Compound  Symmetry  Case  Functional  Remark  Calculated smallest direct gap [eV]  observed
Cu3VS2Te2  No. 35  -  DSH  -  1.734  -
C2H6Zn  No. 14  at a pressure of 1.5 GPa  r2SCAN+D3(BJ)  -  4.903  -
In3Al2P5  I-4m2  -1% biaxial strain in the (001) plane  rVV10  -  1.015  In3Al2P5 (alloy, P63mc): band gap 2.23 eV (nanostructure, 300 K, photoluminescence)
Lu2OSeF2  No. 166  under biaxial strain of +1% in the (11-20) plane  HSE06  -  3.688  -
BeZn2SeTe2  No. 186  constrained to the BeZn2STe2 lattice  HSE06  -  1.896  -
LaGaSe2  No. 11  -  PBEsol  -  1.536  -
Zr2SnS5Se  No. 156  -  r2SCAN+rVV10  -  1.356  -
MgAg2GeSe4  No. 82  uniaxial strain ε = -0.8% along [100]  PBEsol  -  0.416  -
BCl  No. 137  at a pressure of 1.5 GPa  DD-RSH-CAM  -  5.768  -
ordered Sn0.5Ge1.5O3  No. 146  at a pressure of 1.5 GPa  HSE06  -  4.368  -
ordered Ba0.5Sr0.5Te  No. 166  +3% [11-20] uniaxial strain, lateral dimensions fixed  LDA  -  2.081  -
NaO2Cl  No. 15  uniaxial strain ε = -0.5% along [001]  HSE06  -  4.283  -
InAl5AsSb5  No. 156  at a pressure of 1.5 GPa  B1WC  -  1.418  -
Sn2SiS2Se4  No. 156  at a pressure of 2 GPa  LDA  doubtful: the gap is so narrow that the bands may be crossed or inverted  0.632  -
Pb3SnS4  No. 166  at a pressure of 2 GPa  PBEsol0+SOC  doubtful: the k-mesh, or the interpolation on it, may be too coarse  0.499  -
ordered Hf0.75Ti0.25O2  No. 12  -  PBEsol  -  2.568  -